With DFT (r2SCAN), we obtain for LuZrS2 (space group No. 166) a magnetization M of 0.00 μB per atom. With DFT (r2SCAN), we obtain for SrCaRh4 (space group F-43m) a mass per unit volume of 8.16 g/cm3, an energy above the lowest-energy combination of other phases of 18 meV per atom, an E_coh per atom of 4.62 eV/atom and a density of states at the Fermi energy of 1.21 per eV per atom. With DFT (r2SCAN), we obtain for La2(CN2)NBr (space group No. 65) a mass per unit volume of 5.19 g/cm3, an energy above the lowest-energy combination of other phases of -86 meV per atom and an E_coh per atom of 5.97 eV/atom. Calculations on BiTaMo2S6 (space group No. 12) with optB86b-vdW yield a mass per unit volume of 6.39 g/cm3, an energy above the lowest-energy combination of other phases of 0 meV per atom and a density of states at the Fermi energy of 0.04 per eV per atom. Calculations on RbK2Bi (space group No. 225) with r2SCAN+rVV10 yield a magnetization M of 0.00 μB per atom. With hybrid DFT (HSE06), we obtain for double perovskite Sr2ZnMoO6 (space group No. 87) a calculated energy band gap of 3.65 eV. As measured, it has a band gap of 2.7 eV (powder, diffuse reflectance). With DFT (r2SCAN), we obtain for LuCdIn2 (space group No. 123) an average volume per atom of 23.0 Å3/atom. Calculations on LiCu3Ga2 (space group P-3m1) with DFT (r2SCAN) yield a ΔEf of -0.17 eV/atom. With r2SCAN with independent particles and HSE06's gap, where absorption reaches 1 per μm, we obtain for TiGeO3 (space group R-3) (remark: by direct transitions alone, 0.49 eV above the indirect gap) a threshold energy hν for an absorption coefficient of 1 per micron of 2.56 eV. With DFT (r2SCAN), we obtain for LaAuOF2 (space group No. 62) an average volume per atom of 19.7 Å3/atom. With DFT (r2SCAN), we obtain for Sb(OH)F2 (space group No. 9) a mass per unit volume of 4.17 g/cm3, an energy above the lowest-energy combination of other phases of 40 meV per atom and an E_coh per atom of 3.74 eV/atom. With HSE06+D3, we obtain for Sr6Pb2TeBr14 (space group Cm) a ΔEf of -2.02 eV/atom. With r2SCAN, of the electrons alone, at long wavelengths, we obtain for CuGaCl4 (space group No. 112) a birefringence Δn of 0.070 and a refractive index (RI) of 1.818. Calculations on SbP (space group Fm-3m) with r2SCAN, for the best-conducting or the mean polarisation yield a lowest plasmon energy (best-conducting or mean polarization) of 5.50 eV. With derived from harmonic phonons (r2SCAN+U, with PBEsol+U's Born charges), we obtain for Na3Li3Cr2F12 (space group No. 230) a volumetric specific heat at 298 K from r2SCAN+U harmonic phonons of 2.94 MJ/(m³·K). Calculations on CaRh2Sn (space group No. 225) with DFT (r2SCAN) yield a magnetization M of 0.00 μB per atom. Calculations on LuScS2 (space group No. 166) with isotropic Eliashberg theory in PBEsol yield an isotropic Eliashberg Tc of 4.9 K. Calculations on Sc2Ag2C (space group No. 164) with DFT (r2SCAN) yield a ΔEf of -0.36 eV/atom. Calculations on Rb2AgAsCl6 (space group No. 225) with an optimally tuned hybrid (PBE-based, with a spin-orbit correction) yield a calculated smallest vertical gap minus fundamental gap at the optimally tuned hybrid level of 1.25 eV. Calculations on CoSc(BO3)2 (space group R-3) with r2SCAN+rVV10 yield an average volume per atom of 8.8 Å3/atom. Calculations on CaRh2Ge2 (space group No. 139) with DFT-PBEsol yield a ρ(300 K) for 8 nm × 8 nm wire of 22.4 μΩ·cm. With r2SCAN+rVV10, we obtain for KSe (dipotassium diselenide) (space group No. 194) a magnetization M of 0.00 μB per atom. With hybrid DFT (HSE06), we obtain for LiAuSe (space group No. 63) a magnetization M of 0.00 μB per atom. Calculations on BaAg4Te3 (space group No. 123) with r2SCAN, of the electrons alone, at long wavelengths yield a birefringence Δn of 0.279 and a refractive index (RI) of 3.315. With vdW-DF3-opt2, we obtain for LiMoN2 (space group No. 160) a ΔEf of -0.69 eV/atom. As measured, LiMoN2 (R3) has a formation enthalpy of -390 kJ/mol (high-temperature calorimetry). With r2SCAN+rVV10, we obtain for InGa3Se4 (space group No. 6) a calculated energy band gap of 1.23 eV. With r2SCAN+rVV10, we obtain for CaAgSb (space group Pnma) a mass per unit volume of 6.08 g/cm3, an energy above the lowest-energy combination of other phases of 8 meV per atom and an E_coh per atom of 3.52 eV/atom. With hybrid DFT (HSE06), we obtain for simmonsite (Na2LiAlF6) a calculated direct gap Eg^dir of 9.93 eV. Calculations on NaCaAs (space group No. 129) with DFT (r2SCAN) yield a mass per unit volume of 3.11 g/cm3, an energy above the lowest-energy combination of other phases of 28 meV per atom and an E_coh per atom of 3.03 eV/atom. Calculations on ZnSiSbAs (space group I212121) with r2SCAN+rVV10 yield a magnetization M of 0.00 μB per atom. Calculations on LiSrN (space group No. 194) with r2SCAN+rVV10 yield a magnetization M of 0.00 μB per atom. Calculations on CsInF4 (space group No. 123) with DFT (r2SCAN) yield an optical dielectric constant calculated with r2SCAN of 2.17.